DFT results

* B2 ruthenium aluminide: HSEsol bulk modulus B 237 GPa; vs observed: bulk modulus = 208 GPa (polycrystal, experimental column of Table 8)
* wurtzite magnesium telluride: PBE volume per atom 35 Å³ per atom; vs observed: volume = 33.00 Å³/atom (diffraction)